- tetragonal PtRh$_4$Ti$_5$ (P4/mmm, No. 123), (101) surface, film 8.6 angstroms in thickness: HSE06 hybrid DFT density of states within about 0.2 eV of the Fermi level 0.528 states/eV per atom
- orthorhombic SrKBr$_3$ (Cmcm, No. 63): r2SCAN+rVV10 mean electron effective mass 0.36 electron masses
- trigonal Nb$_2$ZrBaO$_8$ (P$\bar{3}$m1, No. 164): r2SCAN+D3(BJ)-ATM volume 18.1 Å³ per atom
- tetragonal NiPdPtFe (I$\bar{4}$m2, No. 119), neutral Pt$_{\mathrm{Pd}}$ center, 32-atom simulation cell: PBEsol+DMFT largest lasting moment of a d shell in the paramagnet 2.842 μB, largest instantaneous moment of a d shell 2.992 μB
- ZrPd5As (P4/mmm), neutral As-on-Pd antisite (12-fold site), 28-atom cell, from the pure elements: r2SCAN meta-GGA formation energy 1.41 eV
- Pt$_4$Ti, slab cut parallel to the (001) plane, roughly 14 angstroms thick, using the ordered phase's crystallographic axes, outermost platinum atoms replaced by gold: GGA-PBEsol work function 5.34 eV
- demicheleite-(Cl) (BiSCl), neutral Bi$_{\mathrm{i}}$ center, 24-atom host supercell, chemical potentials taken from the elemental phases: optB88-vdW formation energy 2.01 eV
- orthorhombic CuGeO$_3$ (Pmma, No. 51), Te$_{\mathrm{Cu}}$ center, 1 of 8 replaced: r2SCAN0 (remark: not the ground state; doubtful) calculated widest gap near the Fermi level 2.062 eV [measured: undoped CuGeO3 (Pmma): optical gap 3.5 eV (roughly, at an unstated temperature, from the absorption edge)]